Simulation summary

When the (1 1 0) surface of intermetallic MnCoPtAl (space group F-43m, cubic) (6.3 Å film) is calculated with r2SCAN (remark: doubtful), the spin polarization ratio near the Fermi energy is -13.26 %.

We ran HSE06 on NaBaSr3Ta3O12 (space group R-3m, rhombohedral) and found that its density ρ is 7.072 g/cm^3, its mean NN distance is 2.140 Å, its lattice constant a is 11.59 Å, its cell length c is 7.009 Å, its average distance between Ba and its 12 nearest neighbours is 2.912 Å and its average distance between Sr and its 12 nearest neighbours is 2.880 Å.

When lead cadmium sulfide (Pb5CdS6) (space group P-3m1, trigonal) is calculated with r²SCAN+rVV10+SOC (remark: doubtful: it includes the strain energy of another functional's geometry), the enthalpy of formation is -0.63 eV atom⁻¹.

We ran HISS+SOC on a slab model of the (010) surface of intermetallic TaWMo2 (about 9 Å thick (on the ordered crystal's own axes), with Nb for the outermost Mo) and found that its D(E) averaged from about 0.2 eV below to about 0.2 eV above E_F is 0.552 states/eV per atom.

We ran r2SCAN on a neutral Al vacancy (site 2 of 2) in Y9Al3N2 (space group P-3m1) (28-atom cell) and found that its D(E) averaged from about 0.4 eV below to about 0.4 eV above E_F is 0.759 states/eV per atom.

When the (001) surface of Fe2Co (space group Fmmm) (11.9 Å film) is calculated with LDA (remark: doubtful: it includes the strain energy of another functional's geometry), the surface energy γ is 3.11 J/m^2.

We ran r2SCAN on the (1 0 0) surface of intermetallic Zr2Co2Au (space group P4/mbm, tetragonal) (6.9 Å film) and found that its mean NN distance is 2.537 Å, its height difference between the highest and lowest nuclei in the film is 5.510 Å and its separation of the closest pair of atoms is 2.447 Å.

When the (1 1 0) surface of strontium palladium telluride (SrPdTe) (space group I41md, tetragonal) (4.7 Å film) is calculated with PBEsol, the VBM depth below vacuum is 3.84 eV.

When the Ni_{Ag} (q = 0) defect in intermetallic CoNi2AgAl4 (space group P4/mmm, tetragonal) (32-atom cell) is calculated with PBEsol+DMFT, the maximum long-time d-shell magnetic moment in the paramagnetic phase is 0.394 μ_B and the max. instantaneous d moment is 1.351 μ_B.

We ran PBEsol on BaAg2SnTe2SSe (space group P1, triclinic) and found that its density ρ is 5.980 g/cm^3, its mean NN distance is 2.644 Å, its lattice constant a is 6.498 Å, its unit-cell edge length b is 6.597 Å, its cell length c is 6.933 Å and its average distance between S and its 2 nearest neighbours is 2.480 Å.

We ran PBEsol on intermetallic Ti2Cu3Al (space group Cmmm, orthorhombic) and found that its total magnetic moment per atom is 0.21 μ_B/atom.

When Nb3Sn (Pm-3n) is measured, the volume is 18.64 Å³/atom (diffraction). When cubic Nb3Sn is calculated with r²SCAN+rVV10, the average volume per atom is 18.5 Å3/atom.

When YScCSe (space group R3m, rhombohedral) is calculated with HISS, the theoretical band-gap energy is 1.08 eV.

We ran PBEsol on the (11-20) surface of MgCuP (space group P63mc) (5.9 Å film) (remark: doubtful: the cells may differ in a second way, such as a distortion that only some of them made, so their differences needn't come from the stated change) and found that its surface energy γ is 1.00 J/m^2.

When a 2D form of palladium bromide (PdBr3) (space group C2/m, monoclinic) (3 layers) is calculated with HSE06+D3(BJ) (remark: doubtful: the cells may differ in a second way, such as a distortion that only some of them made, so their differences needn't come from the stated change), the D(E) averaged from about 0.2 eV below to about 0.2 eV above E_F is 0.530 states/eV per atom.

When the (10-11) surface of magnesium copper selenide (MgCu2Se2) (space group R-3m, rhombohedral) (10.0 Å film) is calculated with PBEsol, the surface energy γ is 0.49 J/m^2.

We ran PET-OMat-S (machine-learned potential) on intermetallic V4Ru4Ni5 (space group I4/m, tetragonal) and found that its second-order elastic constant C44 is 120.4 GPa, its ν_VRH is 0.326, its polycrystalline longitudinal elastic wave velocity v_l is 5.985 km/s, its polycrystalline shear wave velocity is 3.041 km/s and its elastic-constant Debye temperature T_D is 437.0 K.

When a neutral K interstitial in RbKMgH4 (space group I4mm) (63-atom cell, from the pure elements) is calculated with PET-OMat-S (machine-learned potential), the E_f is 1.77 eV.

We ran LDA on the Bi_{S} defect in ordered ZrS0.4Se1.6 (space group P-1, triclinic) (1 in 4) (remark: doubtful: it includes the strain energy of another functional's geometry) and found that its ΔE_sub is 2.89 eV.

We ran r2SCAN on hafnium titanium bismuth antimonide (Hf4Ti8BiSb3) (space group Cm, monoclinic) and found that its D(E) averaged from about 0.4 eV below to about 0.4 eV above E_F is 0.747 states/eV per atom and its E_mix (ref. HfTi2Sb and HfTi2Bi, both Cmcm) is 1.956 meV/atom.

We ran r2SCAN on strontium nickel germanide (Sr2NiGe2) (space group C2/m, monoclinic) and found that its D(E) averaged from about 0.4 eV below to about 0.4 eV above E_F is 0.580 states/eV per atom.

We ran r²SCAN+D3(BJ) on a sheet of Cu2Te (space group Cmcm) (2 layers) and found that its WF is 4.56 eV.

When the (1 0 0) surface of Sr2HgAsSb (space group Cmc21, orthorhombic) (6.9 Å film) is calculated with PBEsol, the surface energy γ is 0.70 J/m^2.

When the (1 1 0) surface of L21 ZrCu2In (4.5 Å film) is calculated with PBEsol, the WF is 4.22 eV.